First-principles data

We ran r2SCAN on CrB-type HfAl and found that its surface energy of the most stable facet and termination is 1.94 J m⁻² and its work function of the most stable termination of the lowest-energy surface is 3.93 eV. We ran G₀W₀@r2SCAN on K2NiF4-type barium orthostannate and found that its calculated smallest vertical QP gap minus fundamental QP gap (G₀W₀ without e–h interaction) is 0.37 eV. We ran r2SCANh on orthorhombic ZnInAlO$_4$ in #63 and found that its heat of formation is -2.27 eV atom⁻¹. We ran HSE06 on monoclinic ordered Zr$_{0.5}$Ti$_{0.5}$O$_2$ in #13 and found that its calculated bandgap energy is 4.80 eV. As measured, Zr0.5Ti0.5O2 (alloy, Pbcn) has a band gap of 3.65 eV (diffuse reflectance at room temperature). When orthorhombic Na$_2$Y(CO$_3$)F$_3$ in #61 is calculated with r2SCAN+rVV10, the volume is 11.8 A^3/atom. We ran r2SCAN on rhombohedral Zr$_3$TaC$_2$N$_2$ in #166 and found that its ρ$_{calc}$ is 8.74 g/cm3, its energy relative to the most stable decomposition products is -3 meV atom⁻¹, its E$_{coh}$ per atom is 7.66 eV atom⁻¹ and its D(E$_F$) is 0.29 per eV per atom. We ran r2SCAN on tetragonal AgZn$_2$InTe$_4$ in #82 and found that its volume is 31.1 A^3/atom. When orthorhombic Sr$_7$Mg$_{16}$HgO$_{24}$ in #69 (nonmagnetic calculation) is calculated with PBE0, the heat of formation is -2.61 eV atom⁻¹. We ran r2SCAN+rVV10 on the rhombohedral Y$_3$ZrN$_4$(01$\bar{1}$5) surface in #166 and found that its surface formation energy is 1.85 J m⁻². We ran r2SCAN on the cubic ScHfOs$_2$(110) surface in #225 and found that its electron work function is 4.35 eV. When La3Au7Ge4 in C2/m is calculated with r2SCAN, the bulk elastic modulus is 102 GPa. We ran r2SCAN on monoclinic La$_2$O$_2$(O$_2$) in #12 and found that its magnetic moment is 0.00 μB/atom. When HgZn2Se3 in Cc is calculated with r2SCAN+rVV10, the calculated smallest direct band-gap energy E$_g$,dir is 0.85 eV. We ran r2SCAN+rVV10 on rhombohedral Cs$_2$Pd$_2$Au in #166 and found that its volume is 40.0 A^3/atom. We ran r2SCAN on the (011) surface plane of monoclinic barium pentatitanate (BaTi$_5$O$_{11}$) in #14 and found that its surface formation energy is 0.86 J m⁻². When hexagonal HfMnGe in #189 is calculated with r2SCAN, the ρ$_{calc}$ is 10.23 g/cm3, the energy relative to the most stable decomposition products is -130 meV atom⁻¹, the E$_{coh}$ per atom is 5.12 eV atom⁻¹ and the D(E$_F$) is 0.39 per eV per atom. When tetragonal Pb$_6$(BAs$_4$O$_{16}$)(AsO$_4$) in #81 is calculated with a fit to the RPA's screening (on r2SCAN's bands), the range-separation parameter μ is 1.27 Å⁻¹. When the (111) surface of Fe3Pt4Al in Pmmm is calculated with r2SCAN, the surface formation energy is 1.86 J m⁻². We ran r2SCAN on Mg2Ag6In in I4/mmm and found that its bulk elastic modulus is 81 GPa. We ran r2SCAN on cubic Tc$_2$FeCo in #216 and found that its volume is 13.3 A^3/atom. When cubic Ca$_3$Y$_2$Si$_3$O$_{12}$ in #230 is calculated with a search for hops corrected in HSE06 (with a learned potential, which alone relaxed some or all structures), the lowest barrier to long-range interstitial Cu migration with the HSE06 hybrid functional is 0.313 eV. We ran r2SCAN on orthorhombic FeRh$_6$Ga$_5$ in #65 and found that its magnetic moment is 0.00 μB/atom. We ran r2SCAN+D4 on Ta in Im-3m and found that its calculated bandgap energy is 0.00 eV. When it is measured, the band gap is 0 eV (a metal, no gap). When Zr4BN2 in Cmcm is calculated with r2SCAN, the bulk elastic modulus is 199 GPa. When the (110) surface of Y2Os in I4/mcm is calculated with r2SCAN (remark: on (110), C next to Y, H to Os and Y), the activation barrier E$_a$ for dissociative adsorption of CH$_4$(g) calculated with the r2SCAN functional is 0.862 eV, the dissociative chemisorption energy of CH$_4$ with fragments on neighbouring sites at the r²SCAN level is -1.01 eV and the TS energy for CH$_4$ bond scission calculated with the r2SCAN meta-GGA is 0.86 eV. We ran r2SCAN+rVV10 on orthorhombic HgCdAsI in #51 and found that its modulus of rigidity (G) is 9 GPa and its elastic modulus is 25 GPa. We ran r2SCANh on trigonal La$_{12}$Ag$_3$InGe$_4$S$_{28}$ in #143 (nonmagnetic calculation) and found that its calculated bandgap energy is 0.96 eV. When the monoclinic SrHg$_{12}$Cd$_{11}$O$_{24}$(33$\bar{2}$) surface in #12 is calculated with r2SCAN, the surface formation energy is 0.41 J m⁻². When triclinic PuPS$_4$ in #2 is calculated with r2SCAN+rVV10, the heat of formation is -1.09 eV atom⁻¹. We ran r2SCAN on Sc2Au2Sn in P4/mbm and found that its heat of formation is -0.81 eV atom⁻¹. We ran r2SCAN+rVV10 on hexagonal CaZnSn in #194 and found that its ρ$_{calc}$ is 5.04 g/cm3, its energy relative to the most stable decomposition products is 31 meV atom⁻¹, its E$_{coh}$ per atom is 3.03 eV atom⁻¹ and its D(E$_F$) is 0.09 per eV per atom. When orthorhombic La$_3$AlO$_6$ in #36 is calculated with r2SCAN, the ρ$_{calc}$ is 5.76 g/cm3, the energy relative to the most stable decomposition products is 23 meV atom⁻¹ and the E$_{coh}$ per atom is 6.87 eV atom⁻¹.